DFT results

DFT (r2SCAN) predicts that Cu1 O3 Sr2 (space group Immm, orthorhombic) (remark: without LO-TO splitting) has a highest Γ-point phonon frequency of 523 1/cm.

rVV10 gives S1 Se5 Ti3 (space group P3m1, trigonal) (remark: without LO-TO splitting) a highest Γ-point phonon frequency of 328 1/cm.

hybrid DFT (HSE06) predicts that O6 Pb1 V2 (space group C2/m, monoclinic) (remark: without LO-TO splitting) has a highest Γ-point phonon frequency of 1027 1/cm.

PET-OMat-S (machine-learned potential) predicts that Be1 Cl4 Cu2 (space group I-42m, tetragonal) (pressure: 4 GPa) (remark: without LO-TO splitting) has a highest Γ-point phonon frequency of 555 1/cm.

PET-OMat-S (machine-learned potential) gives Ba1 Co1 O8 S2 (space group C2/m, monoclinic) (remark: without LO-TO splitting) a highest Γ-point phonon frequency of 1152 1/cm.

DFT (PBEsol) gives Mo3Ag (space group Immm) (remark: without LO-TO splitting) a highest Γ-point phonon frequency of 252 1/cm.

hybrid DFT (HSE06) predicts that Co2 Ge2 La1 Si4 Y1 (space group Amm2, orthorhombic) (remark: without LO-TO splitting) has a highest Γ-point phonon frequency of 409 1/cm.

HISS predicts that La2MgZnN (space group P4/mmm) (remark: without LO-TO splitting) has a highest Γ-point phonon frequency of 512 1/cm.

PET-OMat-S (machine-learned potential) gives ordered CdS₀.₂₅Se₀.₇₅ (space group Pm, monoclinic) (under biaxial strain of -0.8% in the (001) plane) (remark: without LO-TO splitting) a highest Γ-point phonon frequency of 250 1/cm.

DFT-LDA gives Cs3Li3Bi2 (space group R-3m) (remark: without LO-TO splitting) a highest Γ-point phonon frequency of 438 1/cm.

PET-MAD-S 1.6 (machine-learned potential) predicts that Au1 N1 Pd1 Sr2 (space group P4/mmm, tetragonal) (remark: without LO-TO splitting) has a highest Γ-point phonon frequency of 675 1/cm.

HSEsol gives Al1 Sb1 (space group P6₃/mmc, hexagonal) (under biaxial strain of +1% in the (0001) plane) (remark: without LO-TO splitting) a highest Γ-point phonon frequency of 309 1/cm. Experimentally, unstrained Al1 Sb1 (F-43m) has a highest zone-centre phonon of 319 cm⁻¹ (infrared reststrahlen reflectivity).

hybrid DFT (HSE06) gives Al1 Fe1 (space group Imma, orthorhombic) (under biaxial strain of +1% in the (001) plane) (remark: doubtful: it relaxed to a cell whose proportions differ from the given one's by over 8%; without LO-TO splitting) a highest Γ-point phonon frequency of 364 1/cm.

DFT (r2SCAN) predicts that ordered Mg₀.₅Cd₀.₅S₀.₅Se₀.₅ (space group P3m1, trigonal) (remark: without LO-TO splitting) has a highest Γ-point phonon frequency of 308 1/cm.

DFT (r2SCAN) predicts that Ag1 Br1 K2 O1 (space group P4/mmm, tetragonal) (with the lattice vectors of K₂NaOBr) (remark: without LO-TO splitting) has a highest Γ-point phonon frequency of 334 1/cm.

PET-OMAD-S (machine-learned potential) gives AuPbAs (space group P3m1) (on the lattice of AuSnAs) (remark: without LO-TO splitting) a highest Γ-point phonon frequency of 172 1/cm.

DFT-LDA gives Ca1 Sn1 Sr1 (space group F-43m, cubic) (remark: without LO-TO splitting) a highest Γ-point phonon frequency of 150 1/cm.

PET-MAD-S 1.6 (machine-learned potential) predicts that Bi1 Mg2 Na2 P1 (space group P4mm, tetragonal) (remark: without LO-TO splitting) has a highest Γ-point phonon frequency of 316 1/cm.

hybrid DFT (HSE06) gives Al4 Ir1 Rh3 (space group P4/mmm, tetragonal) (remark: without LO-TO splitting) a highest Γ-point phonon frequency of 441 1/cm.

hybrid DFT (HSE06) predicts that Ba2 Fe1 Lu1 O6 (space group Fm-3m, cubic) (remark: not the ground state; without LO-TO splitting) has a highest Γ-point phonon frequency of 712 1/cm.

MACE-MPA-0 (machine-learned potential) predicts that ordered Mg₀.₂Zn₀.₈Se₀.₂Te₀.₈ (space group Imm2, orthorhombic) (remark: without LO-TO splitting) has a highest Γ-point phonon frequency of 271 1/cm.

DFT (r2SCAN) predicts that ordered InSb₀.₇₅P₀.₂₅ (space group Cm, monoclinic) (remark: without LO-TO splitting) has a highest Γ-point phonon frequency of 283 1/cm.

SevenNet-l3i5 (machine-learned potential) gives Fe2 Si2 Zr1 (space group I4/mmm, tetragonal) (with the lattice vectors of GdFe₂Si₂) (remark: without LO-TO splitting) a highest Γ-point phonon frequency of 372 1/cm.

DFT (r2SCAN) predicts that ordered Sn₀.₃₇₅Ge₀.₂₅Si₀.₃₇₅ (space group P3m1, trigonal) (pressure: 2 GPa) (remark: without LO-TO splitting) has a highest Γ-point phonon frequency of 384 1/cm.